We ran DFT (PBEsol) on cadmium titanate (Pnma, #62) (uniaxial strain ε = -0.8% along [001]) and found that its volume is 10.9 Å³/atom. In the lab, unstrained CdTiO3 (Pna21) shows a volume of 11.03 Å³/atom (diffraction). When chalcopyrite silver gallium sulfide (I-42d, #122) is calculated with GLLB-SC, the computed band gap is 2.31 eV. In the lab, it shows a band gap of 2.56 eV. We ran hybrid DFT (HSE06) on BaBi2Ir (Cmcm, #63) and found that its computed band gap is 0.00 eV. When AlAs4Ga3 (P3m1, #156) is calculated with DFT (LDA), the computed smallest direct gap is 0.499 eV. In the lab, Ga0.75Al0.25As (alloy, F-43m) shows a band gap of 1.81 eV (film, 300 K, direct, reflectivity). We ran DFT (r2SCAN) on CsIBr2 (P63/mmc) and found that its energy of formation is -1.22 eV/atom. We ran DFT (r2SCAN) on CoIrSnV (F-43m, #216) (remark: doubtful: it includes the strain energy of another functional's geometry) and found that its energy of formation is -0.23 eV/atom. When Rb2TaSBr5 (I4mm) (on the lattice of Cs2TaSBr5) is calculated with DFT (LDA), the computed band gap is 1.70 eV. We ran HISS on Cu5NiRh4 (P3m1, #156) (under biaxial strain of +1% in the (0001) plane) and found that its net moment is 0.49 μB/atom. We ran GFN1-xTB (tight binding) on Pb5Se4Te (P-3m1, #164) and found that its volume is 33.6 Å³/atom. We ran DFT (r2SCAN) on Ge3Pb2Se5 (R-3m, #166) (remark: doubtful: the gap is so narrow that the bands may be inverted) and found that its mean electron mass is 0.10 m_e. When AcLi2NaP2 (P-3m1, #164) (uniaxial strain ε = -0.8% along [0001]) is calculated with DFT (PBEsol), the computed smallest direct gap is 1.125 eV. We ran PET-OMat-S+D3(BJ) (machine-learned potential) on CdLiPtV (F-43m, #216) and found that its longitudinal speed of sound in a polycrystal is 4.506 km/s, its transverse speed of sound in a polycrystal is 1.959 km/s and its elastic Debye temperature is 269.9 K.